DFT results

## HfTi2VO8 (Pm), +1.6% uniaxial deformation along [100]
HSEsol results
net magnetization: 0.08 Bohr magnetons per atom

## Li4Mn3CoO8 (P2)
DFT (r2SCAN) results
net magnetization: 0.25 Bohr magnetons per atom

## 1T-chromium diselenide, ε = +3% along [11-20], all other strain components zero
rVV10 results
net magnetization: 0.75 Bohr magnetons per atom

## tetragonal perovskite SRO (I4/mcm), +1.5% uniaxial deformation along [100]
DFT (PBE) results
net magnetization: 0.35 Bohr magnetons per atom
experiment: unstrained SrRuO3 (orthorhombic distorted perovskite (GdFeO3 type), Pnma): saturation moment per atom 0.28 μB (high-field magnetization)

## Fe3Pt4Ni5 (Amm2), +1.5% equibiaxial strain in (010)
DFT (PBEsol) results
net magnetization: 1.17 Bohr magnetons per atom

## CsMn2P2 (I4/mmm), +1.6% equibiaxial strain in (001)
DFT (r2SCAN) results
net magnetization: 0.82 Bohr magnetons per atom

## Li2InV (P63/mmc), at 2 GPa
DFT (PBEsol) results
net magnetization: 0.69 Bohr magnetons per atom

## ZnVFeO4 (Cmcm)
DFT (r2SCAN) results
net magnetization: 0.71 Bohr magnetons per atom

## TlMnF3 (Pm-3m), +2.25% uniaxial strain along [001]
r²SCANh results
net magnetization: 0.00 Bohr magnetons per atom

## Ba2FeNbO6 (barium iron niobate) (P4/mmm), +2% uniaxial deformation along [100]
DFT (PBEsol) results
remark: not the ground state
net magnetization: 0.39 Bohr magnetons per atom

## MgCo5F12 (Cmmm)
PBE+U results
net magnetization: 0.17 Bohr magnetons per atom

## Sb2CoFeO6 (R3)
LDA+U results
net magnetization: 0.89 Bohr magnetons per atom

## BiVTe4 (P-6m2)
DFT (PBE) results
net magnetization: 0.14 Bohr magnetons per atom

## NiO, sheet, -1% biaxial strain in its plane
DFT-LDA results
net magnetization: 0.38 Bohr magnetons per atom

## CoNi2Cu3 (Pmmm)
LDA (VWN) results
net magnetization: 0.44 Bohr magnetons per atom

## MnP-type iron monophosphide, +1.5% [100]/[001] shear strain
DFT (PBEsol) results
net magnetization: 0.00 Bohr magnetons per atom

## MnFeCoNi (Amm2), at the lattice parameters of MnFeCoPd
DFT (PBE) results
net magnetization: 2.27 Bohr magnetons per atom
experiment: unstrained MnFeCoNi (fcc, Fm-3m): saturation moment per atom 0.19 μB (as-cast, not at 0 K)

## Fe2CoNi (Fm-3m), at 6 GPa
DFT (PBE) results
net magnetization: 2.02 Bohr magnetons per atom

## BaCaCr2O6 (P4/mmm), -3% biaxial strain in the (001) plane
DFT (r2SCAN) results
remark: not the ground state; doubtful
net magnetization: 0.40 Bohr magnetons per atom

## VTe2 (vanadium ditelluride), sheet
DFT (PBEsol) results
net magnetization: 0.19 Bohr magnetons per atom

## Sr2ZrMnO6 (Fm-3m)
DFT (r2SCAN) results
net magnetization: 0.00 Bohr magnetons per atom

## Hf2ZrVO8 (Pmm2), at the lattice parameters of Hf2ZrNbO8
DFT (PBE) results
net magnetization: 0.08 Bohr magnetons per atom

## CuNi2O4 (Fd-3m), -0.8% equibiaxial strain in (001)
DFT (PBEsol) results
net magnetization: 0.09 Bohr magnetons per atom

## Mn3Ni3BiP2 (P-6)
DFT (PBE) results
net magnetization: 0.96 Bohr magnetons per atom